Computed values

| Crystal | Symmetry | System | Method | Remark | Magnetic moment [μB per atom] | measured |
|---|---|---|---|---|---|---|
| GdPdSn2 | P4/nmm | - | WC | - | 1.80 | - |
| Sr2CrSbO6 | C2/m | spins 120° spiral | LDA | - | 0.00 | - |
| NaFeS2 | I-42d, no. 122 | - | PBEsol | - | 0.00 | - |
| LiLuNiGe | F-43m, no. 216 | lattice parameters set to LiLuNiSi values | LDA | - | 0.00 | - |
| Cr2MoAu12 | I4/m, no. 87 | - | LDA | - | 0.52 | - |
| Cr2GaN | R3m, no. 160 | ferromagnetic configuration | r2SCAN | - | 1.19 | - |
| MgIrRuFeC | Pmmm | - | HSE06 | not the ground state | 0.71 | - |
| UCuBi2 | P4/nmm | - | AM05 | not the ground state | 0.60 | - |
| Cs3RbRhO4 | Cm, no. 8 | +1.8% [010]/[100] shear strain | r2SCAN | - | 0.33 | - |
| Mn2Fe2Co3 | Cm, no. 8 | - | r2SCAN | - | 2.59 | - |
| MnCo3 | P6_3/mmc, no. 194 | - | AM05 | - | 0.45 | Co0.75Mn0.25 (alloy, Fm-3m): saturation moment per atom 0.5 μB (magnetisation) |
| Y2Mn3NiSi4 | P-4m2 | - | HSE06 | - | 1.18 | - |
| FeIr2Zn | R-3m, no. 166 | spin arrangement: tetrahedral | HSE06 | - | 0.00 | - |
| Pd2PtFe5 | Cmmm | - | r2SCAN | - | 2.02 | - |
| NdIrP | I41md | - | MS-B86bl | - | 1.04 | - |
| UCuAs2 | P4/nmm, no. 129 | (001)-plane biaxial strain: +0.5% | HSE06 | - | 0.55 | unstrained UCuAs2 (P4/nmm): saturation moment per atom 0.3175 μB (single crystal, magnetisation) |
| CoZn | Pmmn | on the lattice of PdZn | SCAN+rVV10 | - | 0.77 | - |
| FePb4S2Te3 | I4mm, no. 107 | - | PBEsol | - | 0.40 | - |
| VFe3 | I4/mmm | on the lattice of VPt3 | LDA | doubtful | 1.37 | - |
| MnCr4Al | F-43m, no. 216 | - | LDA | - | 0.22 | - |
| NpCo2 | Fd-3m | - | r2SCAN | doubtful | 0.66 | - |
| Fe3MnNi12 | P4/mmm, no. 123 | - | HSE06 | - | 1.48 | - |
| FeCo3Ni3 | P6_3/m, no. 176 | (0001)-plane biaxial strain: -3.6% | rVV10 | - | 1.30 | - |
| CsInVCl6 | P312, no. 149 | parallel magnetic moments | LDA | - | 0.33 | - |
| Nb3WCo2Ge3 | Amm2, no. 38 | - | AM05 | - | 0.00 | - |
| C20H16Br4FeS8Se8 | P-1 | - | HSE06+D3(BJ) | - | 0.09 | - |
| Co3NiCu2 | P4mm | - | PBEsol+SOC | - | 0.89 | - |
| Mn2GeBr6 | C2/m | - | LDA | - | 1.11 | - |
| CoPt6Sn | P4/mmm, no. 123 | - | HSE06 | - | 0.53 | - |
| MnCu2Ga | Fm-3m, no. 225 | I4/mmm starting geometry | PBEsol | - | 0.87 | - |
| SrIrRhO6 | P-31c, no. 163 | - | optB88-vdW | - | 0.21 | - |
| Co6In2SnSb | P-6m2, no. 187 | - | BLYP | - | 0.55 | - |